Simulation summary

At the vdW-DF3-opt2 level, Cd<sub>2</sub>Sn<sub>2</sub>S<sub>3</sub>Te (#38) shows a formation energy of -0.37 eV/atom.
According to vdW-DF3-opt1, Ti<sub>5</sub>Cr (#65) has a volume of 15.6 Å³/atom.
At the DFT (LDA) level, Na<sub>2</sub>HOBr (#11) shows a volume of 15.3 Å³/atom.
According to PET-MAD-S 1.6 (machine-learned potential), La<sub>2</sub>GeCN<sub>4</sub>F<sub>2</sub> (#12) has a bulk modulus of 54 GPa.
According to PET-OMat-S (machine-learned potential), Hg<sub>6</sub>S<sub>3</sub>Se<sub>2</sub>Te (#160) has a formation energy of -0.13 eV/atom.
At the vdW-DF2 level, 1T-TaTe2 (P-3m1) shows a lowest optical phonon at the zone centre (negative if imaginary) of 99.24 cm⁻¹.
According to DFT (PBEsol), K3Sr3P2Sb (P-62m) has a mean electron effective mass of 0.13 m_e.
At the DFT (r2SCAN) level, ZrS<sub>2</sub> (#186) (on the lattice of VS2) shows a density of states within about 0.2 eV of the Fermi level of 0.257 states/eV per atom.
According to PET-MAD-S 1.6+D3(BJ) (machine-learned potential), TeAsCl (#186) has a bulk modulus of 29 GPa.
According to DFT (r2SCAN), HfTaInAl (#99) (remark: doubtful) has a mean Fermi velocity of 4.652 10⁵ m/s, a Drude plasma energy (along c) of 3.623 eV and a resistivity times mean free path, ρλ (along c) of 24.87 10⁻¹⁶ Ω m².
According to HISS, Ti<sub>2</sub>IrSi<sub>2</sub> (#71) has a density of states within about 0.4 eV of the Fermi level of 0.514 states/eV per atom.
At the AM05 level, LaAlF6 (Fm-3m) shows a lowest optical phonon at the zone centre (negative if imaginary) of -39.52 cm⁻¹.
According to SCAN+rVV10, Al<sub>6</sub>GaP<sub>3</sub>As<sub>4</sub> (#160) has a formation energy of -0.61 eV/atom.
According to PET-OMat-S+D3(BJ) (machine-learned potential), I<sub>8</sub>Br<sub>3</sub>Cl (#1) has a volume of 38.8 Å³/atom.
According to PET-OMat-S (machine-learned potential), MgPb<sub>2</sub>Sn<sub>2</sub>Se<sub>5</sub> (#160) has a shear modulus (Hill average) of 22.61 GPa, a Young's modulus (Hill average) of 58.57 GPa, an elastic constant C11 of 70.88 GPa, an elastic constant C12 of 29.83 GPa, an elastic constant C13 of 38.70 GPa and an elastic constant C33 of 73.93 GPa.
According to DFT (r2SCAN), Hf<sub>3</sub>CO<sub>2</sub> (#71) (-2% biaxial strain in the (001) plane) has a lowest optical phonon at the zone centre (negative if imaginary) of 106.0 cm⁻¹.
According to RS-DDH, Zn<sub>4</sub>SSe<sub>3</sub> (#156) has a computed band gap of 2.66 eV.
At the DFT (PBEsol) level, C15 HfNi<sub>2</sub> shows an electrons' mean free path at 300 K of 2.758 nm.
According to HSE12s, ZrMnZn<sub>4</sub> (#216) has a computed band gap of 0.00 eV.
According to HISS+SOC, BNbO<sub>4</sub> (#216) has a computed band gap of 6.87 eV.
At the DFT (PBEsol) level, Cd<sub>3</sub>ZnTe<sub>4</sub> (#38) (+3% uniaxial strain along [100]) shows an energy relative to the unstrained cell of 3.811 meV/atom and a uniaxial stress, positive in tension of 1.244 GPa.
At the SevenNet-l3i5 (machine-learned potential) level, CsMgBr3 (P63/mmc) shows a volume of 35.2 Å³/atom.
According to HISS, SrNb<sub>2</sub>Ir<sub>2</sub> (#139) has a volume of 20.9 Å³/atom.
At the r²SCAN+rVV10 level, skutterudite CoSb<sub>3</sub> (at 1 GPa) shows a volume of 22.7 Å³/atom. Experiment gives CoSb3 (Im-3) at ambient pressure a volume of 23.69 Å³/atom (diffraction).